Simulation summary

VMnIrGa in Imm2 by r2SCAN => formation enthalpy -0.4 eV per atom
WBeB4 in P6/mmm by r2SCAN => formation enthalpy 0.0 eV per atom
strontium zirconium trioxide in Imma by r2SCAN => formation enthalpy -3.6 eV per atom; vs expt.: SrZrO3 (orthorhombic perovskite, Pnma): formation enthalpy = -1768 kJ/mol (powder, 298.15 K, emf third-law analysis combined with binary oxide data)
LiMg2AlTe4 in Pc by HSEsol => formation enthalpy -0.9 eV per atom
lutetium oxide fluoride in P4_2/mmc by r2SCAN+rVV10 => formation enthalpy -4.1 eV per atom
Ce4C2Cl5 in Immm by r2SCAN+rVV10 => formation enthalpy -1.9 eV per atom
KNi2As2 in I4/mmm by r2SCAN => formation enthalpy -0.4 eV per atom
Mn4Rh4PdSb in C2/m by r2SCAN+rVV10 => formation enthalpy -0.5 eV per atom